First-principles data

| Crystal | Symmetry | System | experiment | Method | Remark | Theoretical electronic band gap [eV] |
|---|---|---|---|---|---|---|
| rock-salt lithium chloride | Fm3̄m | using the r²SCAN-relaxed structure | band gap = 9.4 eV (NaCl structure) | G0W0 from r2SCAN | - | 9.60 |
| BaNd₂ZnO₅ | I4/mcm | - | - | HSE06+D3 | 4f levels left out | 4.51 |
| huntite-type gadolinium iron borate | - | structure from r2SCAN with a Hubbard U correction | - | B3LYP | - | 3.70 |
| orthorhombic lanthanum indate | Pnma | - | - | DFT-HSE06 | - | 4.34 |
| Cu2MgSiS4 | Pmn21 | - | band gap = 3.2 eV (orthorhombic) | DFT-r2SCAN | - | 2.18 |
| rock-salt europium monosulfide | Fm3̄m | - | band gap = 1.65 eV (rocksalt, 298 K) | HSE06+D3 | - | 0.39 |
| praseodymium scandate | Pnma | - | band gap = 4.74 eV | revPBE+D3 | 4f levels left out | 4.39 |
| CsDyZnTe₃ | Cmcm | - | band gap = 2.12 eV (approximate value) | HSE06, corrected for spin-orbit coupling | 4f levels left out | 1.91 |
| CsBa₂SnS₄Cl | P2₁/c | - | CsBa2SnS4Cl (α, monoclinic): band gap = 2.6 eV | AM05 | - | 2.64 |
| titanium trisulfide | P2₁/m | based on the r²SCAN-rVV10 crystal structure | band gap = 1.07 eV (optical absorption) | HISS | - | 1.47 |
| strontium copper oxychloride | I4/mmm | - | optical gap = 2.0 eV (roughly, at the peak of the charge-transfer exciton, at an unstated temperature, from the optical absorption spectrum) | DFT-r2SCAN | - | 0.58 |
| argyrodite-type Ag₇AsS₆ | - | - | - | HSEsol | - | 1.50 |